First-principles data

| Compound | Space group | System | Theory | Remark | Result | measured |
|---|---|---|---|---|---|---|
| elpasolite-type Cs2AgInF6 | - | [001] axis strained uniaxially by -1.5% | DFT-PBE | doubtful | direction-averaged hole mass mh (harmonic mean) 1.898 m_0 | - |
| In4Al4P4Sb3As | R3m | -0.5% biaxial strain in the (0001) plane | DFT-r2SCAN | - | E_strain 0.576 meV/atom; average of the two in-plane principal stresses (tension taken as positive) -0.703 GPa | - |
| magnesium zinc oxide (Mg3ZnO4) | No. 65 | biaxially strained by +1.2% in the (001) plane | DFT-PBE | - | static dielectric constant ε0 15.9 | - |
| sodium zinc germanide (Na2ZnGe) | No. 63 | - | PET-MAD-S 1.6 (machine-learned potential) | - | mean atomic volume 22.9 Å³ per atom | volume = 23.45 Å³/atom (167 K, diffraction) |
| Lu | P63/mmc | at 4 GPa | DFT-PBEsol | - | DOS near EF (about ±0.2 eV) 1.566 states/eV per atom; direction-averaged Drude plasma frequency 4.733 eV; ħω_p,ab 4.028 eV; ħω_p,c 5.896 eV; direction-averaged ρλ 8.763 10⁻¹⁶ Ω m²; basal-plane ρλ 12.35 10⁻¹⁶ Ω m² | - |
| Cd2Zn2S3Se | No. 156 | [0001] axis strained uniaxially by +0.5% | Stillinger-Weber (force field) | - | mean atomic volume 23.1 Å³ per atom | - |
| SnGe3Se4 | No. 6 | [100] axis strained uniaxially by +1% | DFT (LDA) | - | E_strain 0.204 meV/atom; σ_uniaxial (tensile > 0) 0.272 GPa | - |
| SiWN2 | P3m1 | - | PET-OMat-S (machine-learned potential) | - | lowest optical-branch frequency at the BZ center (negative for an imaginary mode) 176.8 cm-1 | - |
| hafnium vanadium nitride (HfVN2) | No. 187 | - | DFT-PBE | - | lowest optical-branch frequency at the BZ center (negative for an imaginary mode) 141.9 cm-1 | - |
| In2GaSb3Se9 | - | atomically thin sheet | DFT-PBEsol | doubtful | valence band maximum below the vacuum level 5.21 eV | - |
| lanthanum lutetium scandium oxide (LaLuSc2O6) | No. 146 | - | MACE-MPA-0 (machine-learned potential) | - | bulk modulus 114 GPa | - |
| BaPbFeBiO6 | No. 216 | alternating spin-up and spin-down (111) planes | DFT-PBEsol | - | net spin moment 0.00 μB/atom | - |
| In2AlP2As | No. 8 | [010] axis strained uniaxially by +2% | DFT-PBEsol | - | E_strain 2.710 meV/atom; σ_uniaxial (tensile > 0) 1.781 GPa | - |
| L10 FePd | No. 123 | ferromagnetic | DFT-r2SCAN | - | net spin moment 1.72 μB/atom | Fe0.5Pd0.5 (alloy, Fm-3m): saturation moment per atom = 1.586 μB |
| Al3BN4 | No. 6 | at 6 GPa | DFT-r2SCAN | - | theoretical VBM–CBM gap 4.94 eV | - |
| Sb | No. 123 | - | DFT-PBEsol | - | mean atomic volume 28.7 Å³ per atom | Sb (R-3m): volume = 29.99 Å³/atom (78 K, diffraction) |
| magnesium zinc oxide (MgZn5O6) | No. 8 | biaxially strained by +1.6% in the (001) plane | DFT-PBE | - | mean atomic volume 12.6 Å³ per atom | - |
| wurtzite InAs | - | - | DFT-PBE | - | mean atomic volume 29.8 Å³ per atom | InAs (F-43m): volume = 27.79 Å³/atom (diffraction) |
| NiAs-type MoN | - | [0001] axis strained uniaxially by +0.5% | DFT-PBEsol | - | lattice parameter along the a axis 2.892 Å; lattice constant c 5.462 Å; mass per unit volume 9.227 g/cm³; mean nearest-neighbour distance 2.157 Å; smallest first-neighbour distance of nitrogen 2.157 Å; largest N–ligand distance in the first coordination shell 2.157 Å | unstrained MoN (phase not stated): density = 9180 kg/m³ |
| intermetallic MnFe2Ni9 | No. 123 | - | MACE-MPA-0 (machine-learned potential) | - | bulk modulus 201 GPa | - |
| ZrPtSi | P4222 | +1% uniaxial strain along [100], other dimensions held | DFT-PBEsol | - | DOS near EF (about ±0.4 eV) 0.691 states/eV per atom; E_strain 0.919 meV/atom; σ_uniaxial (tensile > 0) 1.856 GPa | - |
| vanadium nitride (VN) | No. 216 | - | DFT (LDA) | - | mean atomic volume 10.3 Å³ per atom | VN (Fm-3m): volume = 8.77 Å³/atom (diffraction) |
| TaSiC2 | No. 156 | ordering with P3m1 symmetry, 38% of pairs unlike | TPSS | doubtful: it includes the strain energy of another functional's geometry | E_form -0.01 eV per atom | - |
| zinc-blende CdS | No. 216 | [001]–[110] shear strain: +4.5% | GW (G0W0 from PBEsol) | - | theoretical VBM–CBM gap 1.77 eV | unstrained CdS (sphalerite, F-43m): band gap = 2.4 eV |